- copper gallium diselenide in I-42m, no. 121: PET-MAD-S 1.6 (machine-learned potential) atomic volume 23.9 Å³/atom; vs lab value: CuGaSe2 (I-42d): volume 21.76 Å³/atom (293 K, diffraction)
- CrIr$_{3}$ in P6$_{3}$/mmc, no. 194: r2SCAN atomic volume 13.7 Å³/atom
- CoPt$_{5}$ in P4/mmm, no. 123: SevenNet-0 (machine-learned potential) atomic volume 15.1 Å³/atom
- La$_{4}$SbS$_{3}$ in Pmmm, no. 47: PET-MAD-S 1.6 (machine-learned potential) atomic volume 27.7 Å³/atom
- MgCd2SSe2 in Imm2: PET-MAD-S 1.6 (machine-learned potential) atomic volume 26.6 Å³/atom
- HfTiSe2Te2 in Cm: r²SCAN+D3(BJ) atomic volume 26.5 Å³/atom
- zinc telluride in Pmmn, no. 59: PBEsol atomic volume 30.3 Å³/atom; vs lab value: ZnTe (F-43m): volume 28.22 Å³/atom (diffraction)
- La$_{5}$NS$_{4}$ in R-3m, no. 166: r2SCAN atomic volume 24.0 Å³/atom
- InGa$_{4}$Sb$_{5}$ in Imm2, no. 44: PET-OMAD-S (machine-learned potential) atomic volume 29.7 Å³/atom
- Ca$_{2}$Mg$_{3}$Au$_{2}$Ga in Cm, no. 8: r2SCAN atomic volume 22.7 Å³/atom
- La$_{3}$AgO$_{6}$ in P2/m, no. 10: PBEsol atomic volume 15.1 Å³/atom
- W$_{2}$AlGaSe$_{8}$ in Cm, no. 8: LDA atomic volume 20.3 Å³/atom
- SrNiIn in Pnma, no. 62: PBEsol atomic volume 22.4 Å³/atom
- zircon-type lutetium orthovanadate: r2SCAN atomic volume 12.8 Å³/atom; vs lab value: volume 12.80 Å³/atom (298 K, diffraction)
- V2PdAgS4 in P-3m1: r2SCAN atomic volume 16.5 Å³/atom
- La$_{4}$CoBiSb in Amm2, no. 38: r2SCAN atomic volume 30.4 Å³/atom
- ZrIrAlGa in Cmc2$_{1}$, no. 36: SevenNet-l3i5 (machine-learned potential) atomic volume 17.1 Å³/atom
- Fe in R-3m: r2SCAN atomic volume 9.9 Å³/atom; vs lab value: Fe (Im-3m): volume 11.84 Å³/atom (diffraction)
- Ag$_{3}$Sn in P6$_{3}$/mmc, no. 194: r²SCAN+rVV10 atomic volume 18.6 Å³/atom; vs lab value: Ag3Sn (Pmmn): volume 18.49 Å³/atom (diffraction)
- Zr$_{2}$TeSe in Amm2, no. 38: HISS+SOC atomic volume 21.6 Å³/atom
- MnCoFe6Pd2Ni2 in Pm: PBEsol (remark: doubtful) atomic volume 11.6 Å³/atom
- Co$_{2}$Pt$_{3}$Cu in P4/mmm, no. 123: PBEsol atomic volume 13.1 Å³/atom
- Pt$_{4}$Ag in C2/m, no. 12: PBEsol atomic volume 15.3 Å³/atom
- BiSbSi$_{3}$S$_{9}$ in P6$_{3}$, no. 173: PET-MAD-S 1.6 (machine-learned potential) atomic volume 26.9 Å³/atom
- HfPt$_{3}$Pd$_{4}$ in Immm, no. 71: SevenNet-l3i5 (machine-learned potential) atomic volume 16.0 Å³/atom
- MgLaPd4In2 in R-3m: PBEsol atomic volume 19.0 Å³/atom
- Sc$_{2}$Pd$_{3}$Al in P-3m1, no. 164: r²SCAN+D3(BJ) atomic volume 16.3 Å³/atom
- Sr5Ta4O15 in P-3m1: HSE06 atomic volume 13.4 Å³/atom
- CdHg$_{2}$S$_{3}$ in Cc, no. 9: MACE-MPA-0+D3(BJ) (machine-learned potential) atomic volume 25.8 Å³/atom
- YSeO$_{3}$F in P2$_{1}$/c, no. 14: SevenNet-0+D3(BJ) (machine-learned potential) atomic volume 13.6 Å³/atom
- LaPdSn2 in Cmcm: MACE-MPA-0 (machine-learned potential) atomic volume 25.6 Å³/atom
- YCuZn in P-62m, no. 189: PBEsol atomic volume 18.0 Å³/atom